Computed values

- CaCu5-type SrCu₅ [P6/mmm, #191]: PBEsol calculated VBM–CBM gap 0.00 eV
- Sc₂Sb₂SeTe₅ [Cm, #8]: HSE06 calculated VBM–CBM gap 0.21 eV
- monoclinic GaAlO3 [C2/m], (110) surface, 8.7 Å film: HSE06@PBE calculated VBM–CBM gap 4.39 eV [experimental value: GaAlO3 (alloy, R-3c): band gap = 6.45 eV (film, XPS energy-loss onset)]
- NaLiGa₂S₄ [I4̄, #82]: HSE06@PBE calculated VBM–CBM gap 3.86 eV
- Si₂GeO₆ [C222, #21]: r2SCAN calculated VBM–CBM gap 5.36 eV
- MgTe (magnesium telluride) [F4̄3m, #216]: HSE06@PBE calculated VBM–CBM gap 3.10 eV [experimental value: band gap = 3.6 eV]
- Mg2Zn2SiGeO8 [Imm2]: HSE06 calculated VBM–CBM gap 4.44 eV
- FeCl2 [R-3m]: PW91 calculated VBM–CBM gap 0.00 eV
- SiGeC₂O₈ [P1, #1]: HSE06@PBE calculated VBM–CBM gap 6.20 eV
- Nb₂RhGa [Pmmm, #47]: WC calculated VBM–CBM gap 0.00 eV
- Mo2ReS3Se3 [Cm], sheet, 1 layer: rev-vdW-DF2 calculated VBM–CBM gap 0.00 eV
- (112̄0)-oriented ScInAl₂N₄ surface [R3̄m, #166], 7.7 Å film: LAK calculated VBM–CBM gap 0.00 eV
- (001)-oriented γ-lithium aluminum oxide surface, 4.7 Å film: PBEsol+D3 calculated VBM–CBM gap 3.54 eV
- TaNbWSe5S [Cm]: r2SCAN+D3(BJ)-ATM calculated VBM–CBM gap 0.00 eV
- Sn₂Si₆Ge₃C₅ [Imm2, #44]: PBE calculated VBM–CBM gap 0.00 eV
- Ag₃NbS₄ [P4̄3m, #215]: HSE06@PBE calculated VBM–CBM gap 2.85 eV